First-principles data

- Zn2SeS [P-4m2]: LDA calculated electronic band gap 1.59 eV
- rock-salt SrS: PBE0@PBE calculated electronic band gap 4.26 eV [measured: band gap 4.1 eV]
- FeB-type TiB, (010) facet, 7.6 Å film: PBEsol calculated electronic band gap 0.00 eV [measured: bulk TiB (Pnma): band gap 0 eV (a metal, no gap)]
- Al1 La1 O8 Ta2 [Cm]: vdW-DF-C09 calculated electronic band gap 3.06 eV